DFT results

| Compound | Space group | Method | Volume [A^3/atom] | lab value |
|---|---|---|---|---|
| hexagonal intermetallic HfPtAl | P-62c | DFT (r2SCAN) | 17.4 | - |
| tetragonal ordered Mg₀.₇₅Cd₀.₁₂₅Zn₀.₁₂₅O | P4/mmm | DFT (r2SCAN) | 10.0 | - |
| YScO3 | P63cm | DFT (r2SCAN) | 13.4 | - |
| orthorhombic barium titanium sulfide (Ba₂TiS₄) | Pnma | r2SCAN+rVV10 | 27.2 | volume = 27.27 Å³/atom (diffraction) |
| rhombohedral Sr₂BN₂Br | R-3m | DFT (r2SCAN) | 21.7 | - |
| tetragonal Sr₂SmCu₂NbO₈ | I4/mcm | DFT (r2SCAN) | 12.4 | - |
| hexagonal KCa(CO₃)F | P-6m2 | DFT (r2SCAN) | 14.2 | volume = 14.32 Å³/atom (293 K, diffraction) |
| orthorhombic strontium palladium platinum oxide (SrPdPt₂O₆) | Cmmm | DFT (r2SCAN) | 12.3 | - |
| BiS2 | C2/m | r2SCAN+rVV10 | 26.6 | - |
| cubic LaTiO₃ | Pm-3m | r2SCAN+U | 12.3 | volume = 12.05 Å³/atom (diffraction) |
| monoclinic copper mercury indium sulfide (Cu₂HgIn₂S₅) | Cm | DFT (r2SCAN) | 22.1 | - |
| perovskite ErCrO₃ | - | r2SCAN+U | 10.7 | volume = 10.83 Å³/atom (diffraction) |
| monoclinic AgIn(SO₄)₂ | C2/m | DFT (r2SCAN) | 13.6 | - |
| trigonal lanthanum magnesium copper phosphide (LaMgCuP₂) | P3m1 | DFT (r2SCAN) | 20.6 | - |
| hexagonal lanthanum fluoride (LaF₃) | P6₃/mmc | DFT (r2SCAN) | 13.8 | volume = 13.70 Å³/atom (diffraction) |
| trigonal Ca₂H₃Br | P-3m1 | DFT (r2SCAN) | 15.0 | - |
| hexagonal tungsten molybdenum telluride (W₂MoTe₆) | P-6m2 | r2SCAN+rVV10 | 26.6 | - |
| Ba4Nb2O9 | P-3m1 | DFT (r2SCAN) | 16.9 | - |
| rhombohedral calcium titanium oxide (Ca₂Ti₇O₁₆) | R-3 | DFT (r2SCAN) | 10.4 | - |
| orthorhombic strontium oxide (SrO₃) | Aea2 | DFT (r2SCAN) | 14.2 | - |
| orthorhombic titanium boride (Ti₃B₄) | Immm | DFT (r2SCAN) | 9.7 | - |
| KZn4(BO3)3 | P2/c | DFT (r2SCAN) | 12.6 | volume = 12.70 Å³/atom (diffraction) |
| monoclinic ordered Ba₀.₂Ca₀.₈Se | C2/m | r2SCAN+rVV10 | 27.8 | - |
| cubic Sr₂FeMoO₆ | - | DFT (r2SCAN) | 12.3 | Sr2FeMoO6 (I4/mmm): volume = 12.28 Å³/atom (diffraction) |